{"compound": "SnSrZr2O6", "space_group": "Amm2, No. 38", "method": "HSE06@PBE", "calculated smallest direct gap [eV]": 4.611}
{"compound": "MgWO4", "space_group": "Cmcm, No. 63", "method": "r2SCAN0", "calculated smallest direct gap [eV]": 7.252, "experiment": "MgWO4 (wolframite, P2/c): band gap 4.06 eV (direct, optical absorption)"}
{"compound": "wurtzite ZnSe", "space_group": "P63mc", "system": "+1.5% biaxial strain in the (0001) plane", "method": "GLLB-SC", "calculated smallest direct gap [eV]": 2.047, "experiment": "unstrained ZnSe (wurtzite, P63mc): band gap 2.8 eV (300 K, direct)"}
{"compound": "low cristobalite (SiO2)", "system": "+0.75% shear strain between [110] and [001]", "method": "r2SCANh", "calculated smallest direct gap [eV]": 7.147, "experiment": "unstrained SiO2 (P42/mnm): optical gap 8.75 eV (single crystal, 290 K, optical absorption threshold)"}